Computed values

LiN3 (C2/m) / HSE06+D3 / shear modulus (isotropic average) 18.7 GPa / Young's modulus (isotropic average) 48.5 GPa / isotropic transverse contraction ratio 0.295 / C11 74.3 GPa / C12 21.6 GPa / C13 14.9 GPa
delta-aluminium oxyhydroxide (Pmn2$_{1}$) / HSE / shear modulus (isotropic average) 143 GPa / Young's modulus (isotropic average) 334 GPa / isotropic transverse contraction ratio 0.169 / C11 436 GPa / C12 74.1 GPa / C13 107 GPa [experiment: shear modulus = 145.2 GPa (single crystal, Brillouin scattering)]
CrLiGe$_{2}$O$_{6}$ (P2$_{1}$/c) / r²SCAN+D4 / shear modulus (isotropic average) 64.2 GPa / Young's modulus (isotropic average) 162 GPa / isotropic transverse contraction ratio 0.261 / C11 209 GPa / C12 87.8 GPa / C13 73.1 GPa
ReO3-type scandium fluoride / vdW-DF3-opt2 / shear modulus (isotropic average) 42.4 GPa / Young's modulus (isotropic average) 111 GPa / isotropic transverse contraction ratio 0.305 / C11 247 GPa / C12 18.1 GPa / C13 18.1 GPa
TbVO4 (I41/amd) / r²SCAN0 / shear modulus (isotropic average) 56.0 GPa / Young's modulus (isotropic average) 149 GPa / isotropic transverse contraction ratio 0.333 / C11 272 GPa / C12 49.6 GPa / C13 93.0 GPa [experiment: C11 = 240 GPa, C12 = 55 GPa]
inverse spinel magnesium indium sulfide (Imma) / revPBE+D3 / shear modulus (isotropic average) 25.7 GPa / Young's modulus (isotropic average) 69.0 GPa / isotropic transverse contraction ratio 0.343
pyrite-type nickel disulfide (Pa$\bar{3}$) / PBE+D3 (remark: D3 may have made this false) / shear modulus (isotropic average) 55.7 GPa / Young's modulus (isotropic average) 143 GPa / isotropic transverse contraction ratio 0.281 / C11 176 GPa / C12 75.1 GPa / C13 75.1 GPa
NdB6 (Pm-3m) / optB88-vdW / shear modulus (isotropic average) 109 GPa / Young's modulus (isotropic average) 271 GPa / isotropic transverse contraction ratio 0.243 / C11 461 GPa / C12 33.2 GPa / C13 33.2 GPa [experiment: C11 = 469 GPa (single crystal, 200 K, ultrasonic), C12 = 73 GPa (single crystal, 200 K, ultrasonic)]
zinc-blende boron arsenide / vdW-DF2 / shear modulus (isotropic average) 114 GPa / Young's modulus (isotropic average) 254 GPa / isotropic transverse contraction ratio 0.117 / C11 239 GPa / C12 46.6 GPa / C13 46.6 GPa [experiment: shear modulus = 128 GPa (cubic), Young's modulus = 388 GPa (cubic, single crystal), Poisson's ratio = 0.22 (cubic), C11 = 285 GPa (cubic, single crystal, 298 K), C12 = 79.5 GPa (zinc blende, single crystal, from C11 and literature bulk modulus)]
η-Ni$_{2}$Ti$_{4}$O / AM05 / shear modulus (isotropic average) 72.9 GPa / Young's modulus (isotropic average) 194 GPa / isotropic transverse contraction ratio 0.329 / C11 278 GPa / C12 145 GPa / C13 145 GPa [experiment: Ni2Ti4O (phase not stated): Young's modulus = 261.9 GPa (reaction phase in brazed joint, nanoindentation)]
rhodium triantimonide (RhSb$_{3}$) (Im$\bar{3}$) / r²SCANh / shear modulus (isotropic average) 63.9 GPa / Young's modulus (isotropic average) 158 GPa / isotropic transverse contraction ratio 0.239 / C11 203 GPa / C12 50.0 GPa / C13 50.0 GPa
galena (lead(II) sulfide) (Fm$\bar{3}$m) / revPBE+D3 / shear modulus (isotropic average) 32.1 GPa / Young's modulus (isotropic average) 81.1 GPa / isotropic transverse contraction ratio 0.263 / C11 149 GPa / C12 11.0 GPa / C13 11.0 GPa [experiment: shear modulus = 34.3 GPa (isotropic-solid value), Young's modulus = 84 GPa (cubic, polycrystal, 293 K), Poisson's ratio = 0.27 (cubic, polycrystal, 293 K), C11 = 124 GPa, C12 = 29.8 GPa (cubic)]
cadmium antimonide (CdSb) (Pbca) / LAK / shear modulus (isotropic average) 18.2 GPa / Young's modulus (isotropic average) 46.7 GPa / isotropic transverse contraction ratio 0.286 / C11 42.3 GPa / C12 28.5 GPa / C13 26.4 GPa
hcp erbium / PBE+D3 / shear modulus (isotropic average) 31.3 GPa / Young's modulus (isotropic average) 76.5 GPa / isotropic transverse contraction ratio 0.223 / C11 87.3 GPa / C12 25.5 GPa / C13 23.8 GPa [experiment: shear modulus = 29.6 GPa (hcp), Young's modulus = 73.4 GPa (hcp), Poisson's ratio = 0.238 (hcp), C11 = 84.1 GPa (295 K, measured values compiled by Hearmon), C12 = 30.5 GPa (hcp, single crystal, 298 K, adiabatic), C13 = 22.6 GPa (295 K, measured values compiled by Hearmon)]
rock-salt ytterbium monoselenide (Fm$\bar{3}$m) / r²SCANh / shear modulus (isotropic average) 41.1 GPa / Young's modulus (isotropic average) 97.5 GPa / isotropic transverse contraction ratio 0.187 / C11 133 GPa / C12 11.6 GPa / C13 11.6 GPa
langasite-type CTGS / BEEF-vdW / shear modulus (isotropic average) 34.8 GPa / Young's modulus (isotropic average) 93.4 GPa / isotropic transverse contraction ratio 0.341 / C11 144 GPa / C12 65.2 GPa / C13 67.9 GPa [experiment: C11 = 156.3 GPa (impedance and pulse-echo), C12 = 74.6 GPa (296 K, at constant electric field), C13 = 77.6 GPa (296 K, at constant electric field)]
gadolinium vanadate (GdVO$_{4}$) (I4$_{1}$/amd) / HSE06+D3 / shear modulus (isotropic average) 50.1 GPa / Young's modulus (isotropic average) 134 GPa / isotropic transverse contraction ratio 0.341 / C11 257 GPa / C12 47.0 GPa / C13 88.0 GPa
spherocobaltite (cobalt carbonate) / r²SCAN / shear modulus (isotropic average) 60.6 GPa / Young's modulus (isotropic average) 158 GPa / isotropic transverse contraction ratio 0.306 / C11 265 GPa / C12 119 GPa / C13 85.2 GPa
EuB6 (Pm-3m) / revPBE+D3 / shear modulus (isotropic average) 111 GPa / Young's modulus (isotropic average) 271 GPa / isotropic transverse contraction ratio 0.215 / C11 458 GPa / C12 8.5 GPa / C13 8.5 GPa [experiment: C11 = 415 GPa (single crystal, 200 K, ultrasonic), C12 = 42 GPa (single crystal, 200 K, ultrasonic)]
orthorhombic LaGaO3 (Pnma) / GGA-PBEsol / shear modulus (isotropic average) 82.0 GPa / Young's modulus (isotropic average) 212 GPa / isotropic transverse contraction ratio 0.294 / C11 256 GPa / C12 106 GPa / C13 116 GPa
Ni2SiO4 (Fd-3m) / HSEsol / shear modulus (isotropic average) 114 GPa / Young's modulus (isotropic average) 295 GPa / isotropic transverse contraction ratio 0.296 / C11 398 GPa / C12 162 GPa / C13 162 GPa [experiment: shear modulus = 106 GPa (spinel, single crystal, 298 K), C11 = 366 GPa (single crystal, 293 K, Brillouin spectroscopy), C12 = 155 GPa (spinel, single crystal, 298 K); Ni2SiO4 (olivine, Pnma): Poisson's ratio = 0.29 (single crystal, 298 K, Hill average of single-crystal constants, Brillouin scattering)]
NaMgF3 (Pnma) / r²SCANh / shear modulus (isotropic average) 47.8 GPa / Young's modulus (isotropic average) 119 GPa / isotropic transverse contraction ratio 0.248 / C11 152 GPa / C12 44.4 GPa / C13 55.9 GPa [experiment: shear modulus = 46.7 GPa (single crystal, Brillouin spectroscopy)]
delafossite palladium cobaltate (R$\bar{3}$m) / vdW-DF2 / shear modulus (isotropic average) 78.9 GPa / Young's modulus (isotropic average) 205 GPa / isotropic transverse contraction ratio 0.298 / C11 267 GPa / C12 95.6 GPa / C13 98.3 GPa
YAG (YAG) / B3LYP / shear modulus (isotropic average) 111 GPa / Young's modulus (isotropic average) 277 GPa / isotropic transverse contraction ratio 0.241 / C11 321 GPa / C12 107 GPa / C13 107 GPa [experiment: shear modulus = 113 GPa, Young's modulus = 280 GPa (garnet, single crystal, average from measured elastic constants, Brillouin scattering), Poisson's ratio = 0.252, C11 = 333.2 GPa (garnet, single crystal, 298 K), C12 = 112 GPa (single crystal, 298 K)]
fcc lead / rev-vdW-DF2 / shear modulus (isotropic average) 11.9 GPa / Young's modulus (isotropic average) 32.7 GPa / isotropic transverse contraction ratio 0.373 / C11 51.1 GPa / C12 39.1 GPa / C13 39.1 GPa [experiment: shear modulus = 5.59 GPa (fcc), Young's modulus = 16 GPa (fcc, 298 K), Poisson's ratio = 0.44 (fcc, 298 K), C11 = 49.66 GPa (fcc, single crystal, 296 K, adiabatic), C12 = 40.3 GPa (single crystal, 298 K)]
ferroelectric sodium nitrite / MS2 / shear modulus (isotropic average) 13.0 GPa / Young's modulus (isotropic average) 34.0 GPa / isotropic transverse contraction ratio 0.307 / C11 35.1 GPa / C12 22.8 GPa / C13 12.6 GPa
chromium germanium carbide MAX phase (P6$_{3}$/mmc) / revPBE+D3 / shear modulus (isotropic average) 104 GPa / Young's modulus (isotropic average) 267 GPa / isotropic transverse contraction ratio 0.286 / C11 317 GPa / C12 137 GPa / C13 148 GPa [experiment: shear modulus = 80 GPa (ultrasound), Young's modulus = 208 GPa (211 MAX phase), Poisson's ratio = 0.29 (ultrasound)]
chalcopyrite CuAlS2 (I-42d) / RPBE / shear modulus (isotropic average) 34.3 GPa / Young's modulus (isotropic average) 88.7 GPa / isotropic transverse contraction ratio 0.293 / C11 98.7 GPa / C12 54.5 GPa / C13 58.1 GPa
hcp Co (P63/mmc) / PBE+D3 / shear modulus (isotropic average) 117 GPa / Young's modulus (isotropic average) 300 GPa / isotropic transverse contraction ratio 0.286 / C11 397 GPa / C12 185 GPa / C13 122 GPa [experiment: shear modulus = 77.3 GPa (ε, hcp), Young's modulus = 215 GPa (α (hexagonal), 293 K), Poisson's ratio = 0.32 (single crystal, Voigt-Reuss average of measured single-crystal constants), C11 = 307.1 GPa (hcp, single crystal, 298 K, adiabatic), C12 = 165 GPa (hcp), C13 = 103 GPa (hexagonal, single crystal, 298 K, adiabatic)]
YAB (YAl3(BO3)4) (R32) / RPBE / shear modulus (isotropic average) 81.4 GPa / Young's modulus (isotropic average) 211 GPa / isotropic transverse contraction ratio 0.297 / C11 363 GPa / C12 177 GPa / C13 77.9 GPa [experiment: C11 = 404.7 GPa (295 K, ultrasonic pulse-echo), C12 = 211.4 GPa (295 K, ultrasonic pulse-echo), C13 = 97.5 GPa (295 K, ultrasonic pulse-echo)]
chalcopyrite ZnGeAs2 (I-42d) / HSEsol / shear modulus (isotropic average) 45.2 GPa / Young's modulus (isotropic average) 113 GPa / isotropic transverse contraction ratio 0.248 / C11 116 GPa / C12 53.0 GPa / C13 54.5 GPa
rubidium tetrachlorocuprate (Rb$_{2}$CuCl$_{4}$) (Cmce) / r²SCAN+rVV10 / shear modulus (isotropic average) 9.11 GPa / Young's modulus (isotropic average) 23.9 GPa / isotropic transverse contraction ratio 0.313 / C11 50.7 GPa / C12 13.7 GPa / C13 13.7 GPa